Task: estimate the HSE06 result for rhombohedral SrLi2Na2P2 in R-3m (remark: without LO-TO splitting).
Answer: maximum zone-center phonon frequency (no LO-TO splitting) 383 cm-1

Task: estimate the PET-MAD-S 1.6+D3(BJ) (machine-learned potential) result for Mg2PbSiSb4 in I-4 (+0.8% biaxial strain in the (001) plane) (remark: without LO-TO splitting).
Answer: maximum zone-center phonon frequency (no LO-TO splitting) 330 cm-1

Q: What does AM05 give for cubic SnAuNi2 in Fm-3m (remark: without LO-TO splitting)?
A: The maximum zone-center phonon frequency (no LO-TO splitting) is 203 cm-1.

Q: What does HISS give for cubic SbRh3 in Pm-3m (under biaxial strain of +2.4% in the (001) plane, other dimensions fixed) (remark: without LO-TO splitting)?
A: The maximum zone-center phonon frequency (no LO-TO splitting) is 235 cm-1.

Task: estimate the r2SCAN result for rhombohedral Al4ZnAs4S in R3m (using the ZnGa4As4S cell parameters) (remark: without LO-TO splitting).
Answer: maximum zone-center phonon frequency (no LO-TO splitting) 453 cm-1

Q: What does PET-MAD-S 1.6 (machine-learned potential) give for trigonal ordered ZnS0.25Te0.75 in P3m1 (remark: without LO-TO splitting)?
A: The maximum zone-center phonon frequency (no LO-TO splitting) is 300 cm-1.

Q: What does CHGNet 0.3.0 (machine-learned potential) give for InGa4Sb5 in R3m (+2.4% biaxial strain in the (0001) plane) (remark: without LO-TO splitting)?
A: The maximum zone-center phonon frequency (no LO-TO splitting) is 131 cm-1.

Q: What does PET-OMat-S (machine-learned potential) give for rhombohedral PdVS2 in R-3m (remark: without LO-TO splitting)?
A: The maximum zone-center phonon frequency (no LO-TO splitting) is 479 cm-1.

Measurements on MoZnO4 (P2/c) at ambient pressure find a highest zone-centre phonon of 878 cm⁻¹ (powder, FT-Raman).
Task: estimate the HSE06 result for tetragonal MoZnO4 in I4_1/a (pressurized to 12 GPa) (remark: without LO-TO splitting).
Answer: maximum zone-center phonon frequency (no LO-TO splitting) 922 cm-1

Q: What does PBEsol give for orthorhombic GaAgSr2 in Amm2 (remark: without LO-TO splitting)?
A: The maximum zone-center phonon frequency (no LO-TO splitting) is 151 cm-1.

Task: estimate the HSE06 result for tetragonal Al2ZnNiCa in I4mm (remark: without LO-TO splitting).
Answer: maximum zone-center phonon frequency (no LO-TO splitting) 313 cm-1

Q: What does PET-OMat-S (machine-learned potential) give for triclinic CuYNa2I5Br in P1 (remark: without LO-TO splitting)?
A: The maximum zone-center phonon frequency (no LO-TO splitting) is 186 cm-1.

Q: What does rVV10 give for HfWSSe3 in P3m1 (remark: without LO-TO splitting)?
A: The maximum zone-center phonon frequency (no LO-TO splitting) is 336 cm-1.

Q: What does r2SCAN give for tetragonal Al2InN3 in I-4m2 (remark: without LO-TO splitting)?
A: The maximum zone-center phonon frequency (no LO-TO splitting) is 739 cm-1.

Task: estimate the HSE06 result for cubic AlTe in Fm-3m (uniaxial strain ε = -0.75% along [001]) (remark: without LO-TO splitting).
Answer: maximum zone-center phonon frequency (no LO-TO splitting) 154 cm-1

Q: What does GAM give for Sc2Ag3 in I4/mmm (remark: without LO-TO splitting)?
A: The maximum zone-center phonon frequency (no LO-TO splitting) is 205 cm-1.

Task: estimate the HSE06 result for orthorhombic W5Ta in Cmmm (uniaxial strain ε = -3.6% along [001]) (remark: without LO-TO splitting).
Answer: maximum zone-center phonon frequency (no LO-TO splitting) 241 cm-1

Task: estimate the BEEF-vdW result for cubic FeHfBa2O6 in Fm-3m (remark: without LO-TO splitting).
Answer: maximum zone-center phonon frequency (no LO-TO splitting) 692 cm-1

Task: estimate the PBEsol result for orthorhombic Au2RbPTe4 in I222 (remark: without LO-TO splitting).
Answer: maximum zone-center phonon frequency (no LO-TO splitting) 344 cm-1

Task: estimate the PET-OMat-S (machine-learned potential) result for cubic GaNiMo2 in F-43m (remark: without LO-TO splitting).
Answer: maximum zone-center phonon frequency (no LO-TO splitting) 215 cm-1

When unstrained NiTiO3 (R-3) is measured, the highest zone-centre phonon is 705 cm⁻¹ (powder, Raman spectroscopy).
Q: What does PBEsol give for ilmenite NiTiO3 in R-3 (+4.5% uniaxial strain along [1-100]) (remark: not the ground state; without LO-TO splitting)?
A: The maximum zone-center phonon frequency (no LO-TO splitting) is 649 cm-1.

Q: What does PBEsol give for Sr3CaBr8 in I4/mmm (-1.5% uniaxial strain along [001]) (remark: without LO-TO splitting)?
A: The maximum zone-center phonon frequency (no LO-TO splitting) is 155 cm-1.

Task: estimate the PET-OMat-S (machine-learned potential) result for orthorhombic Cr2MnMo3V6 in Cmmm (uniaxial strain ε = +1.2% along [010]) (remark: without LO-TO splitting).
Answer: maximum zone-center phonon frequency (no LO-TO splitting) 316 cm-1

Q: What does PET-MAD-S 1.6 (machine-learned potential) give for tetragonal MoTa5Si2 in P-4m2 (remark: without LO-TO splitting)?
A: The maximum zone-center phonon frequency (no LO-TO splitting) is 290 cm-1.